Task: estimate the r²SCAN result for SrBO3 in #1 (using the BaBO3 cell parameters) (remark: without LO-TO splitting).
Answer: top optical phonon 1407 cm⁻¹

Q: What does PET-OMAD-S (machine-learned potential) give for HgZnSSe in #160 (remark: without LO-TO splitting)?
A: The top optical phonon is 291 cm⁻¹.

Task: estimate the HSE result for Au2Cu2SnSb in #107 (remark: without LO-TO splitting).
Answer: top optical phonon 174 cm⁻¹

Task: estimate the GGA-PBEsol result for Cs2P2SO5 in #44 (remark: without LO-TO splitting).
Answer: top optical phonon 1223 cm⁻¹

Task: estimate the SevenNet-0 (machine-learned potential) result for SrCuAsF in P4/nmm (+2.25% shear strain between [100] and [001]) (remark: without LO-TO splitting).
Answer: top optical phonon 279 cm⁻¹

Task: estimate the SevenNet-l3i5 (machine-learned potential) result for Zr2CAs in #194 (remark: without LO-TO splitting).
Answer: top optical phonon 549 cm⁻¹

Task: estimate the MACE-MPA-0 (machine-learned potential) result for Zr2VFe3 in #166 (at 8 gigapascals) (remark: without LO-TO splitting).
Answer: top optical phonon 309 cm⁻¹

Task: estimate the r2SCAN+D3(BJ) result for γ-gallium selenide in #160 (remark: without LO-TO splitting).
Answer: top optical phonon 312 cm⁻¹
In experiments on GaSe (R3m), the highest zone-centre phonon is 307.4 cm⁻¹ (γ, single crystal, 298 K, A1 mode, Raman scattering).

Q: What does PET-OMat-S (machine-learned potential) give for CsRhSe2 in R-3m (remark: without LO-TO splitting)?
A: The top optical phonon is 224 cm⁻¹.

Q: What does PET-OMAD-S (machine-learned potential) give for NaScTe2 in P-3m1 (remark: without LO-TO splitting)?
A: The top optical phonon is 252 cm⁻¹.

Task: estimate the r²SCAN result for PbGe2Si2 in #44 (using the SnGe2Si2 cell parameters) (remark: without LO-TO splitting).
Answer: top optical phonon 456 cm⁻¹

Task: estimate the GGA-PBEsol result for TiWAl in #194 (remark: without LO-TO splitting).
Answer: top optical phonon 389 cm⁻¹

Q: What does PET-OMAD-S+D3(BJ) (machine-learned potential) give for BiSbSTe2 in #8 (-2% axial strain in the [010] direction) (remark: without LO-TO splitting)?
A: The top optical phonon is 226 cm⁻¹.

Q: What does GGA-PBEsol give for HfZrNi4B4 in #65 (+1.2% shear, axes [001] and [010]) (remark: without LO-TO splitting)?
A: The top optical phonon is 705 cm⁻¹.

Task: estimate the HISS result for Zr4RuCu in #65 (remark: without LO-TO splitting).
Answer: top optical phonon 246 cm⁻¹

Task: estimate the r²SCAN result for Cd6ZnS7 in #160 (remark: without LO-TO splitting).
Answer: top optical phonon 325 cm⁻¹

Q: What does r²SCAN give for Ca2LaTaO6 in #148 (biaxial ε_∥ = -0.8%, (0001) plane) (remark: without LO-TO splitting)?
A: The top optical phonon is 773 cm⁻¹.

Q: What does SevenNet-l3i5 (machine-learned potential) give for MgIn2HfO6 in #146 (-4.5% axial strain in the [11-20] direction) (remark: without LO-TO splitting)?
A: The top optical phonon is 651 cm⁻¹.

Task: estimate the MACE-MPA-0 (machine-learned potential) result for dihafnium sulfide in #194 (biaxial ε_∥ = +1.5%, (0001) plane) (remark: without LO-TO splitting).
Answer: top optical phonon 277 cm⁻¹

Q: What does r2SCAN+D3(BJ) give for Ge4SF6 in R3 (at 3 GPa) (remark: without LO-TO splitting)?
A: The top optical phonon is 501 cm⁻¹.

Task: estimate the PET-MAD-S 1.6 (machine-learned potential) result for Ba2Zn2AsSbF2 in #99 (-0.5% axial strain in the [100] direction) (remark: without LO-TO splitting).
Answer: top optical phonon 257 cm⁻¹

Task: estimate the r²SCAN result for bismuth oxyselenide in #139 (-0.5% axial strain in the [100] direction) (remark: without LO-TO splitting).
Answer: top optical phonon 436 cm⁻¹

Q: What does MACE-MPA-0 (machine-learned potential) give for SrGaP in P4/nmm (on the lattice of SrSnP) (remark: without LO-TO splitting)?
A: The top optical phonon is 338 cm⁻¹.

Q: What does GGA-PBEsol give for lithium peroxide in #136 (+0.8% axial strain in the [100] direction) (remark: without LO-TO splitting)?
A: The top optical phonon is 880 cm⁻¹.
In the lab, unstrained LiO (P63/mmc) shows a highest zone-centre phonon of 790 cm⁻¹ (powder, Raman).

Task: estimate the GGA-PBEsol result for ordered AlP0.6As0.4 in #160 (biaxial ε_∥ = +1.2%, (0001) plane) (remark: without LO-TO splitting).
Answer: top optical phonon 453 cm⁻¹

Q: What does r²SCAN give for NiSn in #198 (remark: without LO-TO splitting)?
A: The top optical phonon is 192 cm⁻¹.

Task: estimate the PET-OMat-S (machine-learned potential) result for TaRhRu in P63/mmc (remark: without LO-TO splitting).
Answer: top optical phonon 237 cm⁻¹

Task: estimate the GGA-PBEsol result for Ga2PN in #123 (biaxial ε_∥ = +2.4%, (001) plane) (remark: without LO-TO splitting).
Answer: top optical phonon 423 cm⁻¹

Task: estimate the r²SCAN result for Ga3Al2N4As in #160 (remark: without LO-TO splitting).
Answer: top optical phonon 814 cm⁻¹

Task: estimate the GGA-PBEsol result for Cu3AgCl4 in #121 (remark: without LO-TO splitting).
Answer: top optical phonon 252 cm⁻¹

Q: What does HSE give for Sr4La2AlInO2 in I4/mmm (remark: without LO-TO splitting)?
A: The top optical phonon is 335 cm⁻¹.

Task: estimate the GGA-PBEsol result for HgMg3STe3 in Amm2 (remark: without LO-TO splitting).
Answer: top optical phonon 318 cm⁻¹